Simulation summary

Q: What does r2SCAN+rVV10 give for LaBi3S6 in Pmn21?
A: The formation enthalpy is -0.97 eV per atom.

Task: estimate the HSE06+D3 result for KTaO3 in Pm-3m.
Answer: calculated min. direct gap 4.28 eV, crystallographic density D$_{x}$ 7.17 g/cm³ and energy relative to competing phases -96 meV atom⁻¹
When it is measured, the smallest direct gap is 4.35 eV (single crystal, spectroscopic ellipsometry) and the density is 7.022 g/cm³ (cubic perovskite, calculated from crystal structure).